Simulation summary

DFT (r2SCAN) predicts that monoclinic ZnNa2P2O7 (space group #14) has a V/N of 13.1 Å^3/atom. Measurements on ZnNa2P2O7 (P42/mnm) find a volume of 12.65 Å³/atom (diffraction). DFT (r2SCAN) gives monoclinic Ta31Li32SiO64 (space group #8) a V/N of 9.5 Å^3/atom. hybrid DFT (HSE06) predicts that CuAu-ordered GaAs0.5P0.5 has a V/N of 21.6 Å^3/atom. DFT (r2SCAN) predicts that tetragonal BiPd2Tb5 (space group #140) has a V/N of 26.2 Å^3/atom. DFT (r2SCAN) predicts that monoclinic YPbF5 (space group #15) has a V/N of 14.0 Å^3/atom. DFT (r2SCAN) gives orthorhombic Ga11Ca3 (space group #71) a V/N of 19.6 Å^3/atom. DFT (r2SCAN) gives ScPdSn (space group Pnma) a V/N of 19.9 Å^3/atom. hybrid DFT (HSE06) predicts that Ag2Zn2W2O9 (space group P-3c1) has a V/N of 12.6 Å^3/atom.